DFT results

We ran GGA-PBE on Li2 O6 Ti1 W1 (R3, No. 146) and found that its a-axis length is 5.110 Å, its unit-cell edge length c is 13.71 Å, its crystal density is 5.486 g/cm³, its average nearest-neighbor distance ⟨dNN⟩ is 1.890 Å, its shortest Li–neighbor distance in the first coordination shell is 2.053 Å and its longest center-to-vertex distance in the Li coordination polyhedron is 2.271 Å.

When Pd2Ni2GeSi3 (Pm) is calculated with GGA-PBEsol, the D(E) averaged from about 0.2 eV below to about 0.2 eV above EF is 0.342 states/eV per atom.

We ran GGA-PBEsol on ordered RuGe0.25Si0.75 (R3, No. 146) and found that its a-axis length is 6.656 Å, its unit-cell edge length c is 8.252 Å, its crystal density is 8.829 g/cm³ and its average nearest-neighbor distance ⟨dNN⟩ is 2.395 Å.

We ran HSEsol on Sr3NBi (Pm-3m) and found that its calculated minimum vertical band gap is 0.897 eV. In experiments on it, the band gap is 0.89 eV (powder, diffuse reflectance).

When Be4 Ga1 Re1 (F-43m, No. 216) is calculated with MACE-MPA-0 (machine-learned potential), the minimum optical phonon frequency ω_min at the Γ point (imaginary modes negative) is 165.3 cm⁻¹.

We ran r2SCAN+rVV10 on Fe2Pt3 (R-3m) (spins alternating (11-20) planes) and found that its total magnetic moment per atom is 0.00 μB/atom.

We ran revTPSS on Sr2HfGeO6 (Fm-3m) (on the lattice of Sr2HfSnO6) (remark: doubtful) and found that its directionally averaged hole effective mass (harmonic mean) is 1.202 m_e.

When Ge1 Li2 Mo1 O6 (R-3, No. 148) is calculated with WC, the calculated minimum vertical band gap is 2.565 eV.

We ran PET-OMat-S (machine-learned potential) on Ge3 Ti2 V3 (P63/mcm, No. 193) and found that its minimum optical phonon frequency ω_min at the Γ point (imaginary modes negative) is 64.83 cm⁻¹.

When ordered Hf0.5Ti0.5O2 (Pc, No. 7) (-0.8% biaxial strain in the (001) plane) is calculated with GGA-PBEsol, the minimum optical phonon frequency ω_min at the Γ point (imaginary modes negative) is 126.9 cm⁻¹.

We ran PBE+D3(BJ) on La5 Sb3 (P63/mcm, No. 193) and found that its atomic volume is 32.2 Å³ per atom.

When Co2 In1 Ni1 (I4/mmm, No. 139) is calculated with DFT-LDA, the D(E) averaged from about 0.2 eV below to about 0.2 eV above EF is 1.339 states/eV per atom, the Fermi velocity averaged over the Fermi surface is 2.201 10⁵ m/s, the spin polarisation of the electronic states near the Fermi level is -73.22 % and the highest spin moment of any atom is 1.340 Bohr magnetons.

When ordered In0.125Al0.875N (P3m1, No. 156) is calculated with HSE06@PBE, the calculated bandgap energy is 2.48 eV.

When C6 Si5 Sn1 (P31m, No. 157) is calculated with GGA-PBE, the minimum optical phonon frequency ω_min at the Γ point (imaginary modes negative) is 188.0 cm⁻¹, the mean electronic dielectric constant ε∞ is 7.632, the n_avg (long-wavelength limit, mean over directions) is 2.763 and the extraordinary minus ordinary refractive index is 0.063.

We ran SCAN on Cu1 Ga1 Sn1 (I4mm, No. 107) (remark: doubtful: it includes the strain energy of another functional's geometry) and found that its ΔEf is 0.19 eV per atom.

When Al1 W1 (Cmmm, No. 65) is calculated with revTPSS (remark: doubtful), the Fermi velocity averaged over the Fermi surface is 6.963 10⁵ m/s.